First-principles data

When a two-dimensional crystal of 1T-CrTe2 (4 monolayers) is calculated with optB88-vdW, the DOS within ~0.2 eV of EF is 0.529 states/eV per atom, the spin polarisation in the vicinity of the Fermi level is 47.01 % and the largest local magnetic moment (spin contribution) is 2.939 Bohr magnetons.

We ran DFT-PBE on the (11-20) facet of nickeline (NiAs) (7.3 Å thick film) and found that its surface energy per unit area is 0.89 J m⁻².

We ran BLYP on the (100) facet of wurtzite-derived beta-CuGaO2 (8.0 Å thick film) and found that its IP is 5.10 eV.

We ran PET-MAD-S 1.6 (machine-learned potential) on Pb1 Se4 Sn3 in Pm-3m, No. 221 and found that its Hill-averaged shear modulus GH is 24.58 GPa, its VRH-averaged elastic modulus E is 63.22 GPa, its mixing energy relative to PbSe and SnSe in the Fm-3m structure is 3.676 meV per atom, its Poisson's ratio (Hill) is 0.286, its aggregate compressional wave velocity VP is 3.545 km/s and its isotropic aggregate VS is 1.942 km/s.

We ran r2SCAN+rVV10 on a two-dimensional crystal of I1 P1 Zr1 in P3m1, No. 156 (3 monolayers) (remark: doubtful) and found that its E_vac − EF is 6.84 eV.

When the (11-20) facet of Pt2 Si3 in P63/mmc, No. 194 (7.9 Å thick film) is calculated with DFT-PBE, the surface energy per unit area is 1.19 J m⁻².

When Au4 Cd3 Zn1 in R-3m, No. 166 is calculated with AM05 (remark: doubtful: the cell and its end members may not have kept one structure), the mixing energy relative to AuCd and AuZn in the R-3m structure is 18.33 meV per atom.

We ran WC on niobium-site tungsten (site 2 of 3) in N6 Nb3 Ta1 V2 in P3m1, No. 156 (11.1% W-doped) and found that its DOS within ~0.4 eV of EF is 0.145 states/eV per atom.

When V2AlGaO6 in R3 is calculated with vdW-DF2 (remark: doubtful: it includes the strain energy of another functional's geometry), the E_f is -2.52 eV atom⁻¹.

We ran DFT-PBEsol on Hf1 Mo1 N2 in P-6m2, No. 187 and found that its cell volume per atom is 10.5 Å³ per atom.

We ran DFT-r2SCAN on phosphorus-site selenium (site 1 of 4) in Cu4 P10 Sn1 in R3m, No. 160 (1 out of 20) and found that its cell length a is 7.283 Å, its c-axis lattice parameter is 17.78 Å, its average distance from the impurity site to the 4 nearest atoms is 2.395 Å and its relative change in mean atomic volume is 0.252 %.

We ran PBE0@PBE on the (001) facet of Mg1 O1 in Fm-3m, No. 225 (8.4 Å thick film) and found that its IP is 6.89 eV. Experimentally, Mg1 O1 (Fm-3m) has an ionisation energy of 6.7 eV (MIES).

We ran DFT (LDA) on a two-dimensional crystal of Mo2 S3 Se1 in P2/m, No. 10 (2 monolayers) and found that its IP is 5.70 eV.

We ran DFT-PBE on the (10-10) facet of N2 Nb1 Ta1 in P-3m1, No. 164 (7.6 Å thick film) and found that its surface energy per unit area is 2.10 J m⁻².

We ran DFT-HSE06 on the (100) facet of Al2 As1 P1 in P-4m2, No. 115 (9.9 Å thick film) and found that its calculated minimum direct band gap is 1.807 eV.

When the (001) facet of Co1 Cu2 in I4/mmm, No. 139 (16.9 Å thick film) is calculated with DFT-PBE, the calculated band gap Eg is 0.00 eV.

When a neutral vacant molybdenum site in Mo1 Se1 Te1 in P63mc, No. 186 (24 atoms per supercell, pure elements as reference) is calculated with PET-MAD-S 1.6 (machine-learned potential) (remark: doubtful: it includes the strain energy of another functional's geometry), the formation energy E_f is 3.24 eV.

We ran LDA (VWN) on the (111) surface of Ni in Fm-3m (6.1 Å film) and found that its DOS within ~0.2 eV of EF is 2.039 states/eV per atom, its spin polarisation in the vicinity of the Fermi level is -83.23 % and its largest local magnetic moment (spin contribution) is 0.712 Bohr magnetons.

When LiSi2N3 in Cmc21 is calculated with DFT-PBE, the calculated maximum bandgap in the neighbourhood of the Fermi energy is 5.050 eV and the calculated ε(lowest unoccupied) − ε(highest occupied) is 5.050 eV. Experiment gives it an optical gap of 6.4 eV (the energy of exciton creation, at an unstated temperature, by diffuse reflectance).

When Mo1 O6 Ta1 V2 in R3, No. 146 is calculated with vdW-DF (remark: doubtful: it includes the strain energy of another functional's geometry), the E_f is -2.32 eV atom⁻¹.

When B2 In1 V2 in Cmmm, No. 65 is calculated with SevenNet-0 (machine-learned potential) (remark: doubtful: it relaxed to a cell whose proportions differ from the given one's by over 8%), the cell volume per atom is 11.6 Å³ per atom.

When titanium-site molybdenum in C2 Nb1 Ti1 in R-3m, No. 166 (1 out of 7) is calculated with DFT-PBEsol, the substitutional energy is 1.84 eV.

We ran DFT-PBE on the (110) facet of Hf1 N3 Zr2 in I4/mmm, No. 139 (4.6 Å thick film) and found that its E_vac − EF is 2.66 eV.

We ran optB88-vdW on the (100) surface of Ga2AlSb3 in Imm2 (4.3 Å film) and found that its electron affinity is 3.73 eV.

When Ge2 Sn1 in C2/m, No. 12 is calculated with DFT-PBEsol, the cell volume per atom is 26.5 Å³ per atom.

When sulfur-site antimony (site 4 of 8) in Mo2 S8 Ta1 W1 in P3m1, No. 156 (4.17% Sb-doped) is calculated with GFN1-xTB (tight binding) (remark: doubtful: it relaxed to a cell whose proportions differ from the given one's by over 8%), the DOS within ~0.4 eV of EF is 0.312 states/eV per atom.

When a neutral vacant platinum site (next to 6 S) in a sheet of Pt4 S7 Se1 (simulation box of 36 atoms) is calculated with HSE06@PBE (remark: doubtful), the IP is 6.52 eV.

We ran DFT-r2SCAN on the (110) facet of L10 NiFe in P4/mmm, No. 123 (8.7 Å thick film) and found that its DOS within ~0.2 eV of EF is 0.689 states/eV per atom, its spin polarisation in the vicinity of the Fermi level is -71.51 % and its largest local magnetic moment (spin contribution) is 3.163 Bohr magnetons.

When a neutral vacant sulfur site in Bi4 S1 Se1 in P-3m1, No. 164 (36 atoms per supercell, pure elements as reference) is calculated with PET-OMAD-S (machine-learned potential) (remark: doubtful: it includes the strain energy of another functional's geometry), the formation energy E_f is 1.18 eV.

We ran PBE+D3(BJ) on a sheet of WMoSe3Te in Pmn21 (2 layers) (remark: doubtful) and found that its orientationally averaged effective hole mass (harmonic average) is 0.614 m_e.

When the (110) facet of F6 Na1 Rb1 Ti1 in F-43m, No. 216 (9.0 Å thick film) is calculated with DFT-PBE, the electron affinity is 4.07 eV.

We ran PBE+D3(BJ) on a two-dimensional crystal of β-PbO in Pbcm, No. 57 (1-layer) and found that its cleavage energy Ecl is 0.39 J m⁻².